First-principles data

monoclinic MoTaN2 in C2/m, no. 12 by PET-MAD-S 1.6 (machine-learned potential) => bulk modulus 276 GPa
CdMgGa4O8 in F-43m by MACE-MPA-0 (machine-learned potential) => bulk modulus 155 GPa
Sn3STe2 in P-3m1 by PET-OMAD-S (machine-learned potential) => bulk modulus 49 GPa
trigonal Al2PAs in P3m1, no. 156 by GFN1-xTB (tight binding) => bulk modulus 68 GPa
tetragonal Co2W2Ta in I4/mmm, no. 139 by MACE-MPA-0 (machine-learned potential) => bulk modulus 253 GPa
monoclinic In6P5Sb in Cm, no. 8 by PET-OMAD-S (machine-learned potential) => bulk modulus 59 GPa
spinel CdIn2Se4 in Fd-3m by PBE => bulk modulus 51 GPa
hexagonal Ga2CuInO4 in P-6m2, no. 187 by PBEsol => bulk modulus 154 GPa
rhombohedral ZnHg4Se5 in R3m, no. 160 by Stillinger-Weber (force field) => bulk modulus 55 GPa
rhombohedral Mo3Hf2N5 in R-3m, no. 166 by PET-OMAD-S (machine-learned potential) => bulk modulus 286 GPa
Pd4GeSi3 in R3 by SevenNet-l3i5 (machine-learned potential) => bulk modulus 171 GPa
orthorhombic InNiAu2 in Pmmm, no. 47 by PBE => bulk modulus 142 GPa
fcc Rh by LDA => bulk modulus 319 GPa [observed: bulk modulus 269 GPa]
cubic GaRu in Pm-3m, no. 221, same cell size and shape as RuSi by SevenNet-l3i5 (machine-learned potential) => bulk modulus 271 GPa
wurtzite InN in P63mc, no. 186 by PET-MAD-S 1.6 (machine-learned potential) => bulk modulus 139 GPa [observed: bulk modulus 144 GPa (wurtzite, X-ray diffraction)]
monoclinic Al3Cu in C2/m, no. 12 by EAM (force field) => bulk modulus 151 GPa
Cu2ZnSiSe4 in I-4 by PBEsol => bulk modulus 74 GPa
cubic HgSr in Pm-3m, no. 221 by r2SCAN => bulk modulus 32 GPa
orthorhombic NbTa2Si6 in C222, no. 21 by MACE-MPA-0 (machine-learned potential) => bulk modulus 247 GPa
cubic Ag2Pt in Fm-3m, no. 225 by PBE (remark: doubtful: differences from other cells or methods may come from unequal k-meshes, smearings or other settings) => bulk modulus 92 GPa
ZnGeN2 in R3m by PET-MAD-S 1.6+D3(BJ) (machine-learned potential) => bulk modulus 165 GPa
tetragonal Al2FeLa3O9 in P4/mmm, no. 123 by PET-OMat-S (machine-learned potential) => bulk modulus 157 GPa
In2S3 in R-3m, on the lattice of Sb2S3 by PBE+D3(BJ) => bulk modulus 23 GPa [observed: In2S3 (I41/amd): bulk modulus 63 GPa (powder, high-pressure X-ray diffraction)]
trigonal Mn2SeTe in P3m1, no. 156 by PET-OMat-S (machine-learned potential) (remark: not the ground state) => bulk modulus 35 GPa
Cd3S2Se in P3m1 by Stillinger-Weber (force field) => bulk modulus 58 GPa
cubic Sn in Pm-3m, no. 221 by LDA => bulk modulus 57 GPa [observed: Sn (I41/amd): bulk modulus 58.2 GPa (cast)]
TiAgCu2 in Fm-3m by PBE => bulk modulus 127 GPa
ZrSnTe in P4/nmm by PBE => bulk modulus 83 GPa
trigonal MoWCr2N4 in P3m1, no. 156, ordered P3m1 structure with 14% unlike-atom pairs by MACE-MPA-0 (machine-learned potential) => bulk modulus 374 GPa
rhombohedral CdCO3 in R-3c, no. 167, same cell size and shape as MnCO3 by PBE => bulk modulus 165 GPa [observed: CdCO3 (R-3c): bulk modulus 98 GPa (powder, 295 K, X-ray P-V data to 7.3 GPa)]
cubic Au in Fm-3m, no. 225 by AM05 => bulk modulus 173 GPa [observed: bulk modulus 167 GPa (fcc, 298 K)]
B2 AgSc in Pm-3m, no. 221 by PBE => bulk modulus 81 GPa